Compound & Symmetry & System & Method & Remark & Result & measured \\
\hline
chromium sulfide bromide & Pmmn & uniaxial [001] strain of +0.8% & LDA (VWN) & doubtful: the gap is so narrow that the bands may be crossed or inverted & calculated E$_{gap}$ 0.08 eV & unstrained CrSBr (Pmmn): optical gap 1.34 eV (295 K, exciton resonance from polarised reflectance) \\
Co-Ni-Cu compound CoNiCu & C2 & ε$_{biax}$ = -4.5% in the (010) plane & GGA-PBEsol & - & unit-cell parameter a 4.087 Å; cell parameter along the b axis 7.788 Å; c 4.081 Å; density 9.808 g cm⁻³; mean nearest-neighbor separation 2.366 Å; min. Co–1NN distance 2.363 Å & - \\
cadmium zinc tungsten oxide (CdZnW$_{2}$O$_{8}$) & P2 & biaxially strained by +3% in the (010) plane, cell otherwise fixed & GGA-PBEsol & - & strain energy E$_{s}$ 20.12 meV/atom; ⟨σ$_{∥}$⟩ (tension positive) 8.883 GPa & - \\
Ge2Sc2Te5 & Cm & - & vdW-DF & - & E$_{form}$ -0.75 eV per atom & - \\
Sc2InAl3Mg3O12 & Cm & +1.5% biaxial strain in the (001) plane & B3LYP & - & calculated E$_{gap}$ 5.69 eV & - \\
silver indium silicide (Ag$_{2}$In$_{2}$Si) & Cm & at a pressure of 4 GPa & GGA-PBEsol & - & volume per atom 18.4 Å^3/atom & - \\
WP & P-6m2 & +3% biaxial strain in the (0001) plane, other dimensions held & GGA-PBEsol & - & lowest zone-center optical phonon frequency (negative if imaginary) 356.8 cm^-1 & - \\
cadmium zinc selenide (CdZnSe$_{2}$) & Pmc2$_{1}$ & keeping the CdZnS$_{2}$ lattice & PBE+D3(BJ) & - & calculated E$_{gap}$ 1.15 eV & unstrained CdZnSe2 (alloy, F-43m): band gap 2.1 eV (experimental value quoted from Adachi's 2009 compilation) \\
iron cobalt boride (FeCoB$_{2}$) & Pmc2$_{1}$ & - & r²SCAN & - & net spin moment 0.30 Bohr magnetons per atom & - \\
HfZr3O8 & Amm2 & +1.5% uniaxial strain along [100] & HSE06@PBE & - & calculated lowest direct bandgap 6.200 eV & - \\
Zn$_{2}$SeTe & P3m1 & ε$_{biax}$ = +2% in the (10-10) plane & GGA-PBE & doubtful: the gap is so narrow that the bands may be inverted & electron effective mass 0.07 m_e & - \\
4H-SiC & P63mc & +1.5% biaxial strain in the (0001) plane & MEAM (force field) & - & volume per atom 10.6 Å^3/atom & unstrained SiC (R3m): volume 10.33 Å³/atom (diffraction) \\
tetrataenite (FeNi) & - & at a pressure of 10 GPa & AM05 & - & DOS within ~0.2 eV of E$_{F}$ 0.627 states/eV per atom; mean Fermi velocity ⟨v$_{F}$⟩ 4.351 10⁵ m/s; spin polarization near the Fermi level -24.66 %; largest on-site spin moment 2.442 μ_B & Fe0.5Ni0.5 (alloy, Fm-3m) at ambient pressure: ordered moment 2.6 μB (for Fe, neutron diffraction and magnetometry) \\
tantalum niobium oxide (TaNbO$_{5}$) & Pmm2 & - & GGA-PBEsol & - & unit-cell parameter a 3.832 Å; cell parameter along the b axis 12.96 Å; c 3.902 Å; density 6.066 g cm⁻³; mean nearest-neighbor separation 1.887 Å; min. Ta–1NN distance 1.867 Å & - \\
Zn$_{2}$GeSe$_{3}$ & P3m1 & keeping the Zn$_{2}$GeS$_{3}$ lattice & HSE06@PBE & - & calculated lowest direct bandgap 1.716 eV & - \\
Au-Ag-In compound Au$_{2}$AgIn$_{2}$ & P3m1 & ε$_{biax}$ = +3% in the (0001) plane & DFT-LDA & doubtful & DOS within ~0.2 eV of E$_{F}$ 0.368 states/eV per atom & - \\
potassium nickel vanadium oxide (KNiVO$_{4}$) & R-3 & - & PBE+U & - & net spin moment 0.00 Bohr magnetons per atom & - \\
NiAgPt2 & P4/mmm & - & rSCAN & - & net spin moment 0.33 Bohr magnetons per atom & - \\
In$_{3}$AlGa$_{2}$P$_{3}$As$_{3}$ & P31m & ε$_{biax}$ = -1% in the (0001) plane & HSEsol & - & calculated E$_{gap}$ 0.64 eV & - \\
AgInSn & F-43m & - & PBE+D3(BJ) & without LO-TO splitting & top zone-centre optical mode 132 cm^-1 & - \\
GaAlP2 & P3m1 & +1.6% uniaxial strain along [0001], other dimensions held & PET-MAD-S 1.6 (machine-learned potential) & - & lowest zone-center optical phonon frequency (negative if imaginary) 99.85 cm^-1 & - \\
h-BN & P63/mmc & started as P63/mmc & MACE-MPA-0 (machine-learned potential) & doubtful: it includes the strain energy of another functional's geometry & relative total energy (Fmm2 phase taken as zero) 3.710 meV/atom & - \\
Ti3IrSi4 & Pm & - & MACE-MPA-0 (machine-learned potential) & without LO-TO splitting & top zone-centre optical mode 372 cm^-1 & - \\
Tl$_{2}$SbBi & P4/mmm & +2% strain along [001], no Poisson relaxation & r²SCAN & - & DOS within ~0.2 eV of E$_{F}$ 0.493 states/eV per atom; mean Fermi velocity ⟨v$_{F}$⟩ 6.712 10⁵ m/s & - \\
alpha-quartz silica & - & at a pressure of 1.5 GPa & GW (G0W0@PBE) & - & calculated E$_{gap}$ 9.14 eV & SiO2 (quartz, P3121) at ambient pressure: band gap 9.0 eV (approximate) \\
hexagonal chromium disilicide & - & - & MACE-MPA-0 (machine-learned potential) & - & elastic stiffness constant C$_{44}$ 144.7 GPa; Poisson's ratio (Hill) 0.225; isotropic aggregate V$_{P}$ 8.810 km s⁻¹; polycrystalline shear wave velocity 5.250 km s⁻¹; Debye temperature from elastic wave velocities 757.9 K & C44 149.1 GPa (single crystal), Poisson's ratio 0.16 (single crystal), Debye temperature 793 K (single crystal, from elastic constants, from the single-crystal elastic constants of Nakamura) \\
Ge$_{3}$C & P3m1 & - & GFN1-xTB (tight binding) & - & Debye temperature from elastic wave velocities 313.2 K & - \\
InBNSb & P3m1 & - & PET-MAD-S 1.6 (machine-learned potential) & without LO-TO splitting & top zone-centre optical mode 874 cm^-1 & - \\
spinel ZnGa2O4 & Fd-3m & - & GGA-PBE & - & volume per atom 10.8 Å^3/atom & - \\
lutetium nickel borocarbide & I4/mmm & ε$_{biax}$ = +3.6% in the (110) plane & GGA-PBEsol & - & out-of-plane strain normal to (110) -1.629 % & - \\
ZnO & F-43m & +1.5% uniaxial strain along [111] & RPBE & - & strain energy E$_{s}$ 1.716 meV/atom; uniaxial tensile stress (negative in compression) 2.908 GPa & - \\
GaAlPAs & Pmm2 & - & HSE03 & - & calculated E$_{gap}$ 1.88 eV & - \\